At the r²SCAN+rVV10 level, tungsten difluoride dioxide (WO2F2) in No. 19 shows a theoretical band gap of 4.19 eV.

According to HSE06 hybrid DFT, CoMoO(PO4) in C2/c has a magnetic moment of 0.00 μB per atom.

At the r2SCAN meta-GGA level, CsHNiSe2 in No. 11 shows a magnetic moment of 0.00 μB per atom.

According to r2SCAN meta-GGA, Gd2MgS3Se in No. 166 has a density ρ of 4.67 g/cc, an E_hull (compound itself excluded from the hull) of 36 meV per atom and an E_coh per atom of 5.10 eV/atom.

At the r²SCAN+rVV10 level, Sb2Se2S in P21/m shows a density ρ of 5.33 g/cc and an E_coh per atom of 3.10 eV/atom.

At the GGA-PBE level, V5Ge3B in P63/mcm shows a density ρ of 6.95 g/cc, an E_hull (compound itself excluded from the hull) of -7 meV per atom, an E_coh per atom of 5.39 eV/atom and a density of states at the Fermi level of 0.72 per eV per atom.

At the r2SCAN meta-GGA level, BaCs3F5 in No. 140 shows a volume per atom of 25.5 Å³ per atom.

At the r2SCAN meta-GGA level, AlMgY in No. 74 shows a modulus of elasticity in shear of 43 GPa and a Young's modulus E of 105 GPa.

At the r2SCAN meta-GGA level, Cr3B4 in Immm (no spin) shows a bulk modulus of 317 GPa.

At the HSE06 hybrid DFT level, β-bismuth monoiodide shows a theoretical band gap of 1.24 eV. In experiments on BiI (C2/m), the band gap is 0.14 eV (ARPES on cleaved).

According to r2SCAN meta-GGA, K2NaAlH5 in Cm has a density ρ of 1.65 g/cc and an E_coh per atom of 2.29 eV/atom.

At the r2SCAN meta-GGA level, AlHf9Ir3Si in No. 194 shows a magnetic moment of 0.00 μB per atom.

At the r2SCAN meta-GGA level, Co2Ge2MnSc in No. 31 shows a density ρ of 6.93 g/cc, an E_hull (compound itself excluded from the hull) of 44 meV per atom, an E_coh per atom of 4.50 eV/atom and a density of states at the Fermi level of 0.20 per eV per atom.

According to r2SCAN meta-GGA, Li2SiZn in No. 194 has a magnetic moment of 0.00 μB per atom.

At the RPBE level, Ge2O7PdSr2 in No. 15 (compare: mixture) shows a volume calculated with the RPBE functional of 17.09 Å³ per atom and a RPBE enthalpy of formation ΔHf at 0 K of -1.833 eV/atom.

According to the learned potential PET-OMATPES, at its own relaxed structure and not DFT's, Mn2O9Rb2Te2 in No. 160 has a MLIP-optimized volume of 15.21 Å³ per atom, a ML-potential formation energy at its own relaxed geometry of -1.633 eV/atom and a ML-predicted energy above hull at the ML-relaxed geometry of 61 meV per atom.

According to RPBE against the same mixture, I4LiMgRb in No. 82 (compare: mixture) has a ΔE_RPBE vs. competing-phase mixture of 1 meV per atom.

According to GGA-PBE, Lu4Cu6S9 in C2/m has a magnetic moment of 0.00 μB per atom.

At the r2SCAN meta-GGA level, CsK2P in Fm-3m shows a formation energy from the elements of -0.32 eV/atom.

According to the Bethe-Salpeter equation (on r²SCAN's bands), KBBF (KBe2(BO3)F2) in No. 155 (gap: G0W0) has a lowest singlet exciton binding energy from the Bethe–Salpeter equation of 1.422 eV and a ΔEST of 751.9 meV.

At the DD-r²SCANH with spin-orbit coupling level, AlTe3Y in No. 160 shows a theoretical band gap of 1.16 eV.

At the GGA-PBE level, Be2CoNi in No. 225 shows a volume per atom of 8.8 Å³ per atom.

According to r2SCAN meta-GGA, La2Ir2In in Cmmm has a formation energy from the elements of -0.72 eV/atom.

According to r²SCAN+D4, As3SeCl in P31m has a theoretical band gap of 1.10 eV.